Relaxed structures from a DFT study of Pb on In's site in InAs (F-43m)

They can include metastable forms, forms that only their symmetry keeps from distorting, and reference structures, such as a clean host or a free molecule. Many lattices were held, and may come from another functional.

A supercell with the defect (32 As, 31 In and 1 Pb atoms, charge +1), relaxed in r2SCAN:
64
Lattice="0 12.2627 0 -12.2627 0 0 0 0 12.2627" pbc="T T T"
In -6.133 0 0.001
In -3.09 3.088 0.03
In -6.132 6.131 0.001
In -0.001 6.131 0
In -9.175 9.173 0.03
Pb -0.002 12.261 0
As -4.608 1.535 1.533
As -7.662 4.601 1.536
As -1.533 4.609 1.533
As -10.727 7.654 1.534
As -4.599 7.663 1.536
As -7.653 10.729 1.534
As -10.69 1.572 1.571
As -1.572 10.691 1.571
In -3.09 0.028 3.089
In -6.133 3.07 3.072
In -0.029 3.088 3.089
In -9.192 6.129 3.072
In -3.071 6.131 3.072
In -12.234 9.173 3.089
In -6.131 9.191 3.072
In -9.174 12.233 3.09
As -7.662 1.539 4.599
As -1.533 1.535 4.607
As -10.725 4.601 4.599
As -4.599 4.601 4.599
As -7.662 7.663 4.599
As -1.536 7.664 4.599
As -10.727 10.729 4.608
As -4.6 10.727 4.599
In -6.133 0 6.132
In -0.001 -0.001 6.132
In -9.193 3.07 6.131
In -3.071 3.07 6.133
In -6.132 6.13 6.132
In -0.001 6.131 6.132
In -9.192 9.191 6.134
In -3.072 9.191 6.13
As -10.728 1.535 7.653
As -4.599 1.538 7.662
As -7.662 4.601 7.662
As -1.536 4.601 7.662
As -10.725 7.663 7.662
As -4.599 7.664 7.662
As -7.662 10.727 7.662
As -1.534 10.729 7.652
In -9.175 0.028 9.175
In -12.235 3.088 9.175
In -6.131 3.07 9.193
In -9.192 6.132 9.193
In -3.072 6.128 9.192
In -6.134 9.191 9.192
In -0.031 9.173 9.174
In -3.09 12.232 9.174
As -7.653 1.536 10.728
As -1.572 1.572 10.689
As -10.728 4.61 10.728
As -4.599 4.601 10.725
As -7.662 7.664 10.725
As -1.534 7.655 10.727
As -10.69 10.691 10.69
As -4.609 10.729 10.727
In -9.175 3.088 12.235
In -3.09 9.173 12.233

A supercell with the defect (108 As, 107 In and 1 Pb atoms, charge +1), relaxed in r2SCAN:
216
Lattice="0 18.3941 0 -18.3941 0 0 0 0 18.3941" pbc="T T T"
In -12.249 0.001 -0.001
In -6.146 0 0
In -9.197 3.07 0
In -3.09 3.09 0.029
In -6.134 6.134 0.002
In 0 6.145 0
In -15.325 9.197 0
In -3.07 9.197 0
In 0 12.248 0
In -12.26 12.26 0.002
In -15.304 15.304 0.029
In -9.198 15.325 0
Pb -0.002 18.392 0.003
As -10.726 1.534 1.534
As -4.612 1.533 1.534
As -13.793 4.601 1.538
As -7.666 4.6 1.533
As -1.534 4.612 1.534
As -16.86 7.668 1.534
As -10.73 7.664 1.533
As -4.601 7.665 1.533
As -13.794 10.728 1.533
As -7.666 10.728 1.534
As -1.535 10.725 1.534
As -16.861 13.781 1.534
As -10.729 13.793 1.533
As -4.604 13.79 1.541
As -13.782 16.86 1.534
As -7.669 16.86 1.535
As -16.821 1.573 1.569
As -1.576 16.818 1.577
In -9.197 0 3.069
In -3.093 0.029 3.094
In -12.256 3.066 3.066
In -6.14 3.072 3.073
In -0.029 3.09 3.091
In -15.328 6.138 3.066
In -9.197 6.134 3.067
In -3.073 6.14 3.073
In -12.26 9.197 3.067
In -6.134 9.197 3.067
In 0 9.196 3.069
In -15.322 12.254 3.073
In -9.197 12.26 3.067
In -3.067 12.254 3.067
In -18.365 15.3 3.094
In -12.255 15.321 3.073
In -6.14 15.327 3.067
In -15.304 18.365 3.09
As -13.793 1.538 4.601
As -7.666 1.532 4.601
As -1.534 1.533 4.613
As -16.856 4.601 4.601
As -10.729 4.6 4.599
As -4.6 4.599 4.601
As -13.794 7.665 4.599
As -7.666 7.664 4.6
As -1.533 7.665 4.601
As -16.862 10.728 4.601
As -10.73 10.729 4.6
As -4.601 10.727 4.601
As -13.795 13.794 4.601
As -7.667 13.793 4.601
As -1.541 13.79 4.604
As -16.861 16.86 4.612
As -10.729 16.861 4.601
As -4.604 16.853 4.604
In -6.136 0.002 6.135
In 0 -0.001 6.146
In -15.327 3.067 6.137
In -9.198 3.068 6.133
In -3.073 3.073 6.14
In -12.261 6.133 6.132
In -6.134 6.134 6.134
In -0.002 6.134 6.134
In -15.327 9.196 6.133
In -9.197 9.197 6.133
In -3.067 9.197 6.134
In -12.261 12.26 6.134
In -6.132 12.261 6.132
In 0.002 12.258 6.136
In -15.322 15.321 6.14
In -9.197 15.327 6.134
In -3.067 15.327 6.14
In -12.26 18.392 6.134
As -16.86 1.534 7.668
As -10.73 1.533 7.664
As -4.601 1.532 7.666
As -13.794 4.6 7.664
As -7.665 4.599 7.665
As -1.533 4.6 7.666
As -16.861 7.664 7.664
As -10.73 7.665 7.664
As -4.6 7.664 7.665
As -13.795 10.729 7.665
As -7.665 10.729 7.665
As -1.534 10.728 7.666
As -16.862 13.793 7.666
As -10.73 13.794 7.665
As -4.601 13.793 7.666
As -13.794 16.861 7.666
As -7.666 16.86 7.666
As -1.535 16.86 7.669
In -15.324 0 9.197
In -9.197 0.002 9.197
In -3.07 0 9.197
In -12.26 3.069 9.195
In -6.134 3.068 9.198
In 0.001 3.069 9.197
In -15.326 6.134 9.195
In -9.196 6.134 9.196
In -3.067 6.134 9.197
In -18.392 9.197 9.197
In -12.261 9.198 9.196
In -6.133 9.197 9.197
In -15.327 12.261 9.198
In -9.197 12.261 9.197
In -3.067 12.26 9.197
In -12.26 15.327 9.197
In -6.134 15.327 9.197
In 0 15.325 9.198
As -13.793 1.533 10.727
As -7.664 1.533 10.73
As -1.534 1.534 10.726
As -16.861 4.601 10.727
As -10.729 4.6 10.728
As -4.6 4.6 10.729
As -13.794 7.666 10.728
As -7.664 7.664 10.729
As -1.533 7.664 10.73
As -16.861 10.73 10.73
As -10.73 10.73 10.729
As -4.6 10.729 10.73
As -13.794 13.795 10.729
As -7.665 13.794 10.73
As -1.533 13.793 10.729
As -16.86 16.86 10.726
As -10.73 16.861 10.73
As -4.601 16.861 10.729
In 0 0 12.249
In -12.259 0.003 12.259
In -15.319 3.075 12.252
In -9.195 3.069 12.26
In -3.066 3.066 12.256
In -18.391 6.135 12.259
In -12.259 6.136 12.258
In -6.132 6.133 12.261
In -15.326 9.199 12.259
In -9.196 9.198 12.26
In -3.067 9.197 12.26
In -12.261 12.262 12.26
In -6.134 12.26 12.26
In -0.002 12.26 12.26
In -15.328 15.328 12.256
In -9.197 15.327 12.26
In -3.073 15.321 12.254
In -6.134 18.392 12.26
As -16.859 1.535 13.779
As -10.727 1.533 13.793
As -4.601 1.538 13.793
As -13.793 4.602 13.792
As -7.664 4.6 13.794
As -1.538 4.601 13.793
As -16.861 7.667 13.793
As -10.728 7.666 13.794
As -4.6 7.665 13.794
As -13.794 10.73 13.794
As -7.665 10.729 13.795
As -1.533 10.728 13.794
As -16.856 13.793 13.793
As -10.729 13.795 13.794
As -4.601 13.793 13.795
As -13.793 16.856 13.793
As -7.666 16.861 13.794
As -1.534 16.86 13.782
In -15.302 0.032 15.301
In -9.197 0 15.325
In -18.362 3.092 15.302
In -12.252 3.075 15.319
In -6.137 3.066 15.328
In -15.319 6.143 15.319
In -9.195 6.134 15.325
In -3.066 6.138 15.328
In -12.26 9.199 15.325
In -6.133 9.196 15.326
In 0 9.197 15.325
In -15.327 12.257 15.327
In -9.198 12.261 15.326
In -3.073 12.254 15.322
In -12.256 15.328 15.327
In -6.14 15.321 15.322
In -0.029 15.303 15.304
In -3.091 18.364 15.304
As -1.57 1.573 16.821
As -16.821 16.825 16.821
As -13.78 1.535 16.859
As -7.668 1.534 16.86
As -16.859 4.615 16.859
As -10.727 4.602 16.861
As -4.601 4.601 16.856
As -13.793 7.667 16.861
As -7.664 7.664 16.861
As -1.534 7.668 16.86
As -16.86 10.726 16.86
As -10.73 10.73 16.861
As -4.601 10.728 16.862
As -13.793 13.793 16.856
As -7.667 13.793 16.862
As -1.534 13.782 16.862
As -10.727 16.86 16.86
As -4.613 16.86 16.862
In -15.302 3.093 18.362
In -12.259 6.135 18.391
In -9.197 9.197 18.392
In -6.136 12.259 18.392
In -3.093 15.301 18.366

A supercell with the defect (32 As, 31 In and 1 Pb atoms, charge +1), relaxed in HSE06 with r2SCAN's correction to the forces for the k-mesh:
64
Lattice="0 12.2189 0 -12.2189 0 0 0 0 12.2189" pbc="T T T"
In -6.11 0 0
In -3.078 3.077 0.029
In -6.11 6.11 0.001
In -0.001 6.11 0
In -9.142 9.141 0.03
Pb -0.002 12.217 0.001
As -4.591 1.53 1.528
As -7.634 4.584 1.531
As -1.527 4.592 1.527
As -10.689 7.627 1.529
As -4.582 7.636 1.531
As -7.626 10.691 1.528
As -10.655 1.563 1.564
As -1.564 10.654 1.562
In -3.078 0.028 3.078
In -6.11 3.059 3.06
In -0.029 3.077 3.078
In -9.159 6.107 3.061
In -3.059 6.109 3.06
In -12.19 9.141 3.078
In -6.109 9.159 3.06
In -9.141 12.19 3.079
As -7.635 1.533 4.583
As -1.527 1.529 4.591
As -10.687 4.584 4.584
As -4.582 4.585 4.583
As -7.634 7.636 4.583
As -1.53 7.637 4.582
As -10.689 10.691 4.592
As -4.582 10.689 4.582
In -6.11 0 6.11
In 0 0 6.11
In -9.16 3.059 6.111
In -3.06 3.059 6.11
In -6.11 6.109 6.109
In -0.001 6.109 6.11
In -9.159 9.158 6.111
In -3.06 9.159 6.108
As -10.69 1.529 7.628
As -4.583 1.533 7.634
As -7.634 4.585 7.634
As -1.531 4.584 7.634
As -10.686 7.636 7.635
As -4.583 7.637 7.634
As -7.635 10.688 7.635
As -1.528 10.691 7.626
In -9.142 0.027 9.143
In -12.192 3.077 9.143
In -0.03 9.14 9.141
In -3.08 12.189 9.14
In -6.11 3.059 9.16
In -9.16 6.109 9.16
In -3.062 6.106 9.158
In -6.112 9.159 9.159
As -7.628 1.529 10.69
As -1.564 1.563 10.654
As -10.69 4.592 10.69
As -4.584 4.584 10.687
As -7.635 7.636 10.687
As -1.529 7.627 10.688
As -10.656 10.655 10.655
As -4.592 10.691 10.689
In -9.143 3.077 12.192
In -3.079 9.14 12.189

A supercell with the defect (32 As, 31 In and 1 Pb atoms, charge +1), relaxed in PBEsol with r2SCAN's correction to the forces for the k-mesh:
64
Lattice="0 12.2452 0 -12.2452 0 0 0 0 12.2452" pbc="T T T"
In -3.084 3.081 0.03
In -6.122 6.123 -0.001
In -0.001 6.122 0
In -9.164 9.162 0.032
Pb -0.002 12.243 0.001
As -4.603 1.531 1.531
As -7.65 4.594 1.534
As -1.532 4.603 1.532
As -10.713 7.641 1.533
As -4.593 7.651 1.536
As -7.641 10.714 1.532
As -10.675 1.569 1.569
As -1.57 10.674 1.569
In -3.084 0.028 3.082
In -6.124 3.065 3.066
In -0.029 3.082 3.083
In -9.178 6.12 3.067
In -3.066 6.122 3.068
In -12.217 9.161 3.083
In -6.122 9.179 3.067
In -9.161 12.216 3.085
As -7.651 1.537 4.593
As -1.532 1.533 4.601
As -10.709 4.593 4.593
As -4.593 4.593 4.594
As -7.652 7.653 4.593
As -1.534 7.652 4.593
As -10.712 10.713 4.602
As -4.592 10.711 4.593
In -6.122 0.001 6.122
In -0.001 -0.001 6.121
In -9.179 3.066 6.124
In -3.065 3.066 6.124
In -12.242 6.124 6.123
In -6.124 6.123 6.122
In -9.179 9.179 6.126
In -3.067 9.177 6.122
As -10.714 1.532 7.642
As -1.532 10.714 7.641
As -4.592 1.537 7.652
As -7.651 4.596 7.651
As -1.533 4.594 7.65
As -10.709 7.654 7.654
As -4.594 7.652 7.651
As -7.651 10.713 7.651
In -9.164 0.029 9.163
In -12.217 3.082 9.163
In -6.123 3.067 9.179
In -9.179 6.124 9.181
In -3.068 6.119 9.177
In -6.126 9.179 9.179
In -0.032 9.162 9.163
In -3.085 12.215 9.162
As -7.643 1.534 10.712
As -1.57 1.569 10.674
As -10.713 4.603 10.713
As -4.592 4.593 10.71
As -1.534 7.641 10.711
As -7.652 7.654 10.711
As -10.676 10.676 10.675
As -4.603 10.713 10.712
In -6.124 0 12.243
In -9.163 3.083 12.218
In -3.086 9.159 12.216
